{"compound": "Br2 Li1 Rb1", "space_group": "Immm", "system": "+1.5% uniaxial deformation along [100]", "method": "DD-r2SCANH", "calculated E_g [eV]": 7.27}
{"compound": "Be1 S4 Zn3", "space_group": "P-43m", "method": "DFT-HSE06", "calculated E_g [eV]": 4.04}
{"compound": "orthorhombic-II hafnium dioxide", "method": "DFT-r2SCAN", "calculated E_g [eV]": 3.98, "experimental value": "HfO2 (phase not stated): band gap = 5.8 eV (approximate value)"}
{"compound": "stannite-type copper cadmium tin selenide", "method": "LC-ωPBE", "calculated E_g [eV]": 4.86, "experimental value": "band gap = 0.89 eV"}
{"compound": "Al3 Rh1 S6", "space_group": "R-3", "system": "+1.6% uniaxial deformation along [0001]", "method": "DD-RSH-CAM", "calculated E_g [eV]": 2.12}
{"compound": "As4 Cd2 Ge1 Si1", "space_group": "I-4", "system": "at 1.5 GPa", "method": "SG4", "calculated E_g [eV]": 0.34}
{"compound": "In4Al3As2Sb5", "space_group": "R3m", "system": "+2% uniaxial strain along [0001]", "method": "optB88-vdW", "calculated E_g [eV]": 0.00}
{"compound": "Ag8 Ni1", "space_group": "I4/mmm", "method": "DFT-PBEsol", "calculated E_g [eV]": 0.00}